Q: What does PBEsol give for La7RuPt2 [Cmc21]?
A: The energy of formation is -0.56 eV/atom.

Q: What does PBEsol give for PdAg2Hg [P4/mmm]?
A: The density is 12.93 g/cm³ and the states at Fermi level is 0.25 per eV per atom.

Task: estimate the r2SCAN result for rhombohedral Li2PbTeO6 [R3].
Answer: energy of formation -1.46 eV/atom

Task: estimate the r²SCAN+U result for BeNiF6 [R-3].
Answer: density 4.11 g/cm³ and energy above competing phases 103 meV/atom

Task: estimate the r²SCAN+rVV10, from the optical spectrum result for Ti2NbAu [P42/mmc].
Answer: plasma energy of the free electrons 3.13 eV

Task: estimate the r2SCAN result for WRhPt [Pnma].
Answer: net moment 0.00 μB/atom

Q: What does r²SCAN+rVV10 give for Cu2Nb8O21 [C2/m]?
A: The calculated band gap is 1.05 eV.
In the lab, it shows a band gap of 1.65 eV (powder, UV-vis diffuse reflectance).

Q: What does r2SCAN give for orthorhombic Ca3Au [Pnma]?
A: The volume is 32.9 Å³/atom.
Experimentally, it has a volume of 33.03 Å³/atom (diffraction).

Task: estimate the r²SCAN+rVV10 result for NbO2F [Pma2].
Answer: net moment 0.00 μB/atom

Q: What does HSE06 give for tetragonal ZnAu2SiSe4 [I-4]?
A: The calculated least direct gap is 0.88 eV.

Task: estimate the phonons alone in r²SCAN, at 300 K result for hexagonal TiS [P63/mmc].
Answer: mean free path of electrons at 300 K in r2SCAN 3.6 nm

Q: What does r²SCAN, from the optical spectrum give for tetragonal SrZn2Ga2 [I4/mmm]?
A: The plasma energy of the free electrons is 6.06 eV.

Task: estimate the HSE06 result for orthorhombic ordered In0.5Ga0.5F2 [Cmcm].
Answer: calculated least direct gap 4.13 eV

Task: estimate the r²SCAN+rVV10 result for cubic Cs2HgCdCl6 [Fm-3m].
Answer: mean electron mass 0.23 m_e

Task: estimate the HSE06 result for Rb2AgPdI5 [P4/mmm].
Answer: calculated least direct gap 1.42 eV

Q: What does r2SCAN give for monoclinic Sr2ZnWO6 [P21/c]?
A: The energy of formation is -2.71 eV/atom.